Ni5Zr in Cmmm, +1.6% [010] uniaxial strain; DFT (PBEsol); density of states within about 0.2 eV of the Fermi level 1.029 states/eV per atom; energy relative to the unstrained cell 1.371 meV/atom; uniaxial stress, positive in tension 2.113 GPa
GaInCr2O6 in Pm, lattice parameters set to Mo2InGaO6 values; DFT (PBEsol) (remark: doubtful: the cells may differ in a second way, such as a distortion that only some of them made, so their differences needn't come from the stated change; without LO-TO splitting); highest zone-center phonon 665 cm-1
PtNiCu2 in Pmm2; HSE06 hybrid DFT; computed band gap 0.00 eV
Sc2CF2 in P-3m1; DD-RSH-CAM; computed smallest direct gap 2.789 eV
Co2BaF6 in P-31m, +0.8% [11-20] uniaxial strain; HSE06 hybrid DFT; largest spin moment on one atom 2.742 μB; energy relative to the unstrained cell 0.161 meV/atom; uniaxial stress, positive in tension 0.413 GPa
3R-molybdenum diselenide in R3m, +0.5% [1-100] uniaxial strain; PET-MAD-S 1.6+D3(BJ) (machine-learned potential); volume 20.6 Å³/atom
Mg2CdZnTe4 in P-42m; PBEsol+U; computed smallest direct gap 1.503 eV
Cu2Zr8InMg in I4/mmm; r²SCAN-L; density of states within about 0.4 eV of the Fermi level 0.853 states/eV per atom
PdCo4Pt in P2/m; DFT-LDA; magnetic moment 1.22 μB/atom
In4HgSb4S in R3m; HSE06 hybrid DFT; computed smallest direct gap 0.159 eV
HfZr2Pd in P4/mmm; r2SCAN meta-GGA; density 9.482 g/cm³; mean distance to the nearest neighbour 2.950 Å; lattice constant a 3.280 Å; lattice constant c 7.608 Å; mean distance from the Pd site to its 12 nearest neighbours 3.025 Å
PtCuRu2O8 in Immm; r²SCAN+SOC; density of states within about 0.4 eV of the Fermi level 0.594 states/eV per atom
Al2In3P2Sb3 in R3m; AM05 (remark: doubtful: it includes the strain energy of another functional's geometry); formation energy -0.12 eV/atom
Cu2ZnSnS4 in I-4, +3.6% biaxial strain in the (001) plane, other dimensions held; r2SCAN meta-GGA (remark: without LO-TO splitting); highest zone-center phonon 311 cm-1 [measured: unstrained Cu2ZnSnS4 (I-4): highest zone-centre phonon = 352 cm⁻¹ (single crystal, polarised Raman scattering)]
BaCu2O2 in I41/amd, +4.5% shear strain between [001] and [100]; r²SCAN+D3(BJ) (remark: without LO-TO splitting); highest zone-center phonon 617 cm-1
CdK2RbCsAs2 in R3m; MACE-MPA-0 (machine-learned potential); shear modulus (Hill average) 5.16 GPa; Young's modulus (Hill average) 13.62 GPa; elastic constant C11 20.57 GPa; elastic constant C12 7.23 GPa; elastic constant C13 8.91 GPa; elastic constant C33 22.35 GPa